Simulation summary

orthorhombic CuAg<sub>5</sub>GaSn (Amm2) / DFT-r2SCAN / average nearest-neighbor distance around Ag (CN = 12) 2.898 Å
orthorhombic Ge<sub>3</sub>Si<sub>3</sub>N<sub>8</sub> (Imm2), neutral nitrogen vacancy defect (Vac<sub>N</sub>) (site 1 of 4), 28-atom supercell, referenced to the pure elements / vdW-DF-C09 (remark: doubtful: it includes the strain energy of another functional's geometry) / E<sub>f</sub> 4.3 eV
cubic pyrochlore calcium pyroniobate, zirconium incorporated on the niobium sublattice (Zr<sub>Nb</sub>), substitution level 1/8 / DFT-PBEsol (remark: doubtful) / cell spin magnetic moment 1 Bohr magnetons
AgGaBr4 (Cmcm) / MACE-MPA-0+D3(BJ) (machine-learned potential) / E<sub>form</sub> -0.9 eV atom⁻¹
alpha-quartz silicon dioxide(0001) surface (P3<sub>2</sub>21), film thickness 7.3 Å / DFT-HSE06 / computed minimum direct band gap 5.183 eV [lab value: bulk SiO2 (P42/mnm): optical gap = 8.75 eV (single crystal, 290 K, optical absorption threshold)]
In<sub>2</sub>Ga<sub>2</sub>Se<sub>3</sub>S, ultrathin sheet / PBEsol+D3 (remark: doubtful) / E<sub>vac</sub> − E<sub>VBM</sub> 6.0 eV
Tl2NiSnTe4 (I-42m) / DFT-PBEsol / N(E) within ~0.2 eV of E<sub>F</sub> 0.809 states/eV per atom / degree of spin polarisation around E<sub>F</sub> -15.12 % / largest atomic spin magnetic moment 0.293 Bohr magnetons
rock salt yttrium mononitride(110) surface, film thickness 10.3 Å / DFT-r2SCAN / E<sub>vac</sub> − E<sub>CBM</sub> 2.0 eV
tetragonal hafnium dioxide(100) surface (P4<sub>2</sub>/nmc), film thickness 7.2 Å / DFT-r2SCAN / E<sub>vac</sub> − E<sub>VBM</sub> 6.2 eV
wurtzite magnesia / DFT-PBE / lattice constant a 3.312 Å / lattice parameter c 5.113 Å / ρ 2.756 g/cm^3 / mean nearest-neighbor separation 1.990 Å / average nearest-neighbor distance around Mg (CN = 4) 1.994 Å [lab value: MgO (periclase, Fm-3m): density = 3.6 g/cm³ (specific gravity)]
rhombohedral TiSiC<sub>2</sub>(11-20) surface (R3m), film thickness 4.8 Å / DFT (LDA) / E<sub>vac</sub> − E<sub>VBM</sub> 4.1 eV
monoclinic InGa<sub>2</sub>AlO<sub>6</sub> (Cm), neutral aluminum-on-gallium antisite (Al<sub>Ga</sub>) (6-fold site), 30-atom supercell / PBE0@PBE / computed largest spacing between adjacent energy levels near the Fermi level 4.358 eV / computed HOMO-LUMO energy gap ΔE<sub>HL</sub> 4.358 eV